Calculations on Be3ZnTe4 (#215) with Boltzmann equation in r²SCAN yield a coherence fraction κC/(κP + κC) at 300 K from r2SCAN BTE calculations of 0.72 %, a max-to-min anisotropy ratio of the phonon thermal conductivity at 300 K from r²SCAN BTE calculations of 1.00, a lattice contribution to the thermal conductivity along the least conducting axis at 300 K, calculated by solving the BTE with the r²SCAN functional of 24.36 W/m-K, an average phonon broadening relative to mode frequency at 300 K from the BTE with the r2SCAN functional of 0.46 %, a r2SCAN BTE lattice thermal conductivity at 300 K, averaged over x, y and z of 24.36 W/m-K and a r2SCAN orientationally averaged lattice thermal conductivity κ_lat for 20 nm grains at 300 K of 4.3 W/m-K.
With AMSET without the carriers' screening of phonons (r²SCAN's bands fitted to HSE06's, with spin-orbit coupling), we obtain for Mg4Sb2Te (#166) (temperature: 300, bands: hse06, carriers: electrons, doping: 19) a S (AMSET, ne = 10¹⁹ cm⁻³, T = 300 K) of -216 uV/K, a (S²σ)_max (n-type, T = 300 K, AMSET) of 7.6 μW/(cm K²), a maximum n-type power factor along the best axis at 300 K (AMSET) of 10.1 μW/(cm K²), an AMSET n-type PF_best/PF_worst at 300 K and the optimal doping for the best axis of 3.5 and a maximum n-type thermoelectric figure of merit at 300 K for an assumed κL of 0.19.
Calculations on BeTi3B4C (#187) with DFT-r2SCAN yield a resistivity ρ at 300 K of 10 μΩ cm.
With r²SCAN with the coupling to phonons, we obtain for Ra7BaPd2Te2 (P-3m1) a r2SCAN Sommerfeld coefficient of 13.31 mJ/(mol K²).
With DFT-r2SCAN, we obtain for BaPbF6 (R-3) an electronic dielectric permittivity εel (r2SCAN meta-GGA) of 2.58.
With DFT-HSE06, we obtain for bismuth niobate (#52) (NM calculation) a calculated minimum direct band gap of 4.53 eV and a density of 7.24 g/cc. Experimentally, BiNbO4 (phase not stated) has a density of 7.297 g/cm³ (from XRD lattice parameters). Experimentally, BiNbO4 (P-1) has an optical gap of 3.36 eV (at an unstated temperature, by diffuse reflectance, on a polycrystal).
With Boltzmann equation in the hybrid HSE06, we obtain for RhAlO3 (#148) a fractional contribution of the wave-like channel to κph at T = 300 K (BTE, HSE06 force constants) of 0.84 %, a lattice thermal conductivity anisotropy ratio κ_max/κ_min at 300 K (BTE, HSE06) of 1.07, a lowest principal lattice thermal conductivity (LTC) at 300 K from an HSE06 phonon BTE calculation of 30.63 W/m-K, an average phonon linewidth-to-frequency ratio at 300 K from the Boltzmann transport equation with HSE06 of 0.68 % and a Tr(κph)/3 at 300 K at the HSE06 level of 32.1 W/m-K.
Calculations on Ca2OCl2 (#14) with DFT-r2SCAN yield a modulus of rigidity of 17 GPa and a Young modulus of 47 GPa.
Calculations on NiNdGe3(101) (#65) (NM calculation) with DFT-r2SCAN yield a vacuum work function of 3.7 eV.
Calculations on monoclinic thulium oxide with Boltzmann equation in r²SCAN yield a coherence fraction κC/(κP + κC) at 300 K from r2SCAN BTE calculations of 9.41 %, a max-to-min anisotropy ratio of the phonon thermal conductivity at 300 K from r²SCAN BTE calculations of 1.38, a minimum over directions of the r2SCAN lattice thermal conductivity (LTC) at 300 K of 4.30 W/m-K, an average phonon broadening relative to mode frequency at 300 K from the BTE with the r2SCAN functional of 3.10 % and a r2SCAN BTE lattice thermal conductivity at 300 K, averaged over x, y and z of 4.91 W/m-K. When Tm2O3 (Ia-3) is measured, the thermal conductivity is 9.64 W/(m K) (300 K).
With DFT-r2SCAN, we obtain for InGaF6 (Pn-3) a heat of formation of -2.9 eV atom⁻¹.
Calculations on As2O2Se (#1) with DFT-HSE06 yield a calculated band gap of 2.9 eV.